Simulation summary

## BaCd [Pm-3m]
RPBE results
calculated E<sub>g</sub>: 0.00 eV

## HgZn<sub>2</sub>SeTe<sub>2</sub> [P3m1, No. 156], under 6 GPa
revPBE results
calculated E<sub>g</sub>: 0.00 eV

## Sb4S3Se3 [Pmc21], +1.2% uniaxial strain along [001]
r2SCAN+D3(BJ) results
calculated E<sub>g</sub>: 1.05 eV
experiment: Sb4S3Se3 (alloy, Pnma): band gap 1.33 eV (nanostructure, optical absorption)

## PbGeO2 [Cm]
PBE0@PBE results
calculated E<sub>g</sub>: 2.96 eV

## NbMoN<sub>2</sub> [P-3m1, No. 164], +1% equibiaxial strain in (0001)
r2SCAN+rVV10 results
calculated E<sub>g</sub>: 0.00 eV

## Al<sub>2</sub>B<sub>3</sub>N<sub>5</sub> [R3m, No. 160]
DFT (PBEsol) results
calculated E<sub>g</sub>: 2.56 eV

## Pb2ZrHfO6 [P4/mmm]
GW (G0W0@PBE) results
calculated E<sub>g</sub>: 2.57 eV

## NaMgAs [P4/nmm, No. 129], -1.2% equibiaxial strain in (001)
PBE0@PBE results
calculated E<sub>g</sub>: 2.33 eV

## KLaTi2O6 [P4/mmm]
HSEsol results
calculated E<sub>g</sub>: 3.23 eV

## antifluorite dirubidium sulfide, under 3 GPa
GW (G0W0@PBE) results
calculated E<sub>g</sub>: 3.92 eV

## Sn<sub>2</sub>PbSeTe<sub>2</sub> [P3m1, No. 156]
rSCAN results
calculated E<sub>g</sub>: 0.36 eV

## YBi<sub>2</sub>O<sub>4</sub>Cl [P4/mmm, No. 123], [001] axis strained uniaxially by +2.25%
GW (G0W0@PBE) results
calculated E<sub>g</sub>: 2.40 eV
experiment: unstrained YBi2O4Cl (P4/mmm): band gap 2.5 eV (powder, diffuse reflectance)

## cubic aluminium arsenide, under 4 GPa
PBE+SOC results
calculated E<sub>g</sub>: 1.32 eV
experiment: AlAs (F-43m) at ambient pressure: band gap 2.16 eV (approximate)

## cubic gallium mononitride, +2.4% equibiaxial strain in (001)
HSE06@PBE results
calculated E<sub>g</sub>: 2.71 eV
experiment: unstrained GaN (zincblende, F-43m): band gap 3.27 eV (direct)

## ordered Sn<sub>0.5</sub>Ge<sub>0.5</sub>O<sub>2</sub> [P321, No. 150]
HSE06@PBE results
calculated E<sub>g</sub>: 4.00 eV

## PbCdS<sub>2</sub> [P3m1, No. 156]
DFT (PBE) results
calculated E<sub>g</sub>: 1.22 eV

## ordered AlTe<sub>0.25</sub>Se<sub>0.5</sub>S<sub>0.25</sub>, two-dimensional crystal
DFT (PBE) results
calculated E<sub>g</sub>: 1.49 eV

## SrZrSi2 [Amm2], -0.5% biaxial strain in the (001) plane
DFT (PBEsol) results
calculated E<sub>g</sub>: 0.00 eV

## Ba<sub>2</sub>Sb<sub>2</sub>O<sub>5</sub> [P2<sub>1</sub>/c, No. 14], -1% equibiaxial strain in (001)
r2SCAN meta-GGA results
calculated E<sub>g</sub>: 2.06 eV

## ordered MoS<sub>0.5</sub>Se<sub>1.5</sub> [P3m1, No. 156], (0001) in-plane biaxial strain of +1.5%, no out-of-plane cell relaxation
MS2 results
calculated E<sub>g</sub>: 0.61 eV

## FeB-type hafnium monosilicide [Pnma, No. 62], -1.2% equibiaxial strain in (100)
DFT (PBEsol) results
calculated E<sub>g</sub>: 0.00 eV

## ordered Sn<sub>0.5</sub>Si<sub>0.5</sub>O<sub>2</sub> [Cc, No. 9]
DFT (PBE) results
calculated E<sub>g</sub>: 2.78 eV

## LuYO<sub>3</sub> [P3m1, No. 156], +2% equibiaxial strain in (0001)
HSE06 hybrid DFT results
calculated E<sub>g</sub>: 5.81 eV

## In<sub>3</sub>GaAl<sub>2</sub>N<sub>6</sub> [Cm, No. 8], +1.2% equibiaxial strain in (001)
HSE06@PBE results
calculated E<sub>g</sub>: 1.94 eV

## Na<sub>2</sub>LiGa<sub>3</sub>S<sub>3</sub>Se<sub>3</sub> [P31m, No. 157], ordered, space group P31m, 33% unlike pairs
PBE+D3 results
calculated E<sub>g</sub>: 0.90 eV

## Li2TiF6 [P42/mnm], -1.5% uniaxial strain along [100]
DFT-LDA results
calculated E<sub>g</sub>: 4.53 eV

## ordered Ba<sub>0.5</sub>Ca<sub>0.5</sub>WS<sub>3</sub> [P4/mmm, No. 123], using the SrCaW<sub>2</sub>S<sub>6</sub> cell parameters
DFT (PBE) results
calculated E<sub>g</sub>: 0.00 eV

## InScO<sub>3</sub> [C2/m, No. 12], under 5 GPa
HSEsol results
calculated E<sub>g</sub>: 4.66 eV

## FeNiB [Fmmm], +3% uniaxial strain along [001], other dimensions held
DFT (PBE) results
calculated E<sub>g</sub>: 0.00 eV

## ordered AlSe<sub>0.5</sub>S<sub>0.5</sub> [P-6m2, No. 187]
GW (G0W0@PBE) results
calculated E<sub>g</sub>: 2.12 eV

## HfZr3O8 [Amm2], +1.5% biaxial strain in the (001) plane
HSE06@PBE results
calculated E<sub>g</sub>: 5.87 eV

## ZrCoBi [F-43m], -1.5% uniaxial strain along [001]
r2SCAN0 results
calculated E<sub>g</sub>: 2.06 eV